First-principles data

Formula	Space group	System	Method	Volume [Å³ per atom]	experiment
CdO	Fm-3m	-3% uniaxial strain along [001]	optB88-vdW	13.4	unstrained CdO (Fm-3m): volume = 12.94 Å³/atom (diffraction)
rhombohedral BaSrRhGe	R3m	-3% biaxial strain in the (0001) plane	DFT-PBEsol	32.4	-
orthorhombic ordered Hg₀.₅Mg₀.₅Se	Pmmn	-	r2SCAN+rVV10	27.0	-
rhombohedral CoAgCu₅	R3m	-	DFT (r2SCAN)	12.3	-